Calculated properties

AgCd2InSe4 (Cm, No. 8)
functional: PET-OMat-S (machine-learned potential)
volume: 29.5 Å³/atom

Ni2Ge3Si (Aem2, No. 39), P = 1.5 GPa
functional: PBEsol
volume: 14.1 Å³/atom

Fe2Co5 (Immm, No. 71)
functional: MACE-MPA-0 (machine-learned potential)
volume: 11.3 Å³/atom

B7N5P2 (R3m, No. 160), (11-20) biaxial strain, ε = +0.75%
functional: SevenNet-0 (machine-learned potential)
volume: 7.6 Å³/atom

Nb2Sn3S2Se8 (P3m1, No. 156)
functional: r2SCAN+rVV10
volume: 24.1 Å³/atom

potassium manganate(V) (I-42m, No. 121)
functional: SevenNet-0+D3(BJ) (machine-learned potential)
volume: 18.1 Å³/atom

Fe3B2 (P4/mbm, No. 127), P = 3 GPa
functional: PET-OMat-S (machine-learned potential)
volume: 8.5 Å³/atom

ZnMnSi (P4/nmm)
functional: rVV10
remark: not the ground state
volume: 14.0 Å³/atom

MgZnS2 (P-4m2, No. 115), (001) biaxial strain, ε = +1.5%
functional: vdW-DF3-opt2
volume: 21.3 Å³/atom

In2Al3PAs4 (Imm2, No. 44), (001) biaxial strain, ε = +2%
functional: MACE-MPA-0+D3(BJ) (machine-learned potential)
volume: 24.6 Å³/atom

Mg4La2AuAg (Amm2), +3.6% biaxial strain in the (010) plane
functional: PET-MAD-S 1.6 (machine-learned potential)
volume: 25.3 Å³/atom

ScCo2Ga4 (R-3m)
functional: MACE-MPA-0 (machine-learned potential)
volume: 14.9 Å³/atom

Fe3Co4Pt3 (P3m1, No. 156)
functional: MACE-MPA-0 (machine-learned potential)
volume: 13.1 Å³/atom

PbCd5Se4Te2 (P3m1)
functional: r²SCAN
volume: 32.7 Å³/atom

C6H3F3 (C2/c, No. 15), P = 2 GPa
functional: r2SCAN+D3(BJ)-ATM
volume: 9.5 Å³/atom
lab value: C6H3F3 (C2/c) at ambient pressure: volume 11.65 Å³/atom (233 K, diffraction)

Ge3SeTe2 (Pmmn, No. 59), (100) biaxial strain, ε = +1%
functional: PBEsol
volume: 24.8 Å³/atom

chalcopyrite-type zinc tin antimonide, uniaxial strain ε = +2.4% along [110]
functional: HSE06
volume: 32.1 Å³/atom

La4Zn2In (R-3m, No. 166)
functional: r²SCAN
volume: 29.8 Å³/atom

Ca2Si3O8 (C2/m, No. 12), (001) biaxial strain, ε = -1%
functional: PET-OMat-S (machine-learned potential)
volume: 10.6 Å³/atom

copper aluminium diselenide (R3m, No. 160)
functional: SevenNet-0 (machine-learned potential)
volume: 22.4 Å³/atom
lab value: CuAlSe2 (I-42d): volume 21.54 Å³/atom (diffraction)

PtCu2Al4 (C2/m)
functional: r²SCAN
volume: 14.0 Å³/atom

GeH3F2NOS (P-1, No. 2), P = 0.5 GPa
functional: r2SCAN+rVV10+SOC
volume: 12.7 Å³/atom

ruthenium oxide (P42/mnm, No. 136)
functional: OFR2
volume: 10.4 Å³/atom
lab value: volume 10.45 Å³/atom (diffraction)

hexasodium disilicate (P2/c, No. 13), (001) biaxial strain, ε = +1%
functional: PET-MAD-S 1.6 (machine-learned potential)
volume: 13.0 Å³/atom

HfS2 (R-3m)
functional: r2SCAN+rVV10
volume: 22.5 Å³/atom

NbCo4Ti5 (P4/mmm, No. 123)
functional: PBEsol
volume: 13.6 Å³/atom

Zr4HfAlN6 (C2/m, No. 12)
functional: PBEsol
volume: 12.5 Å³/atom

C16H11IS (P1)
functional: r2SCAN+D4
volume: 11.5 Å³/atom

CrB-type vanadium monoboride
functional: SCAN+rVV10
volume: 8.9 Å³/atom
lab value: volume 9.16 Å³/atom (295 K, diffraction)

Na3RhO4 (I4/mmm, No. 139)
functional: PBEsol
volume: 13.2 Å³/atom

Pb7SSe5Te (R3m, No. 160)
functional: PET-OMAD-S (machine-learned potential)
volume: 28.7 Å³/atom

TaVP2O10 (P4mm, No. 99), P = 2 GPa
functional: PBEsol
volume: 11.4 Å³/atom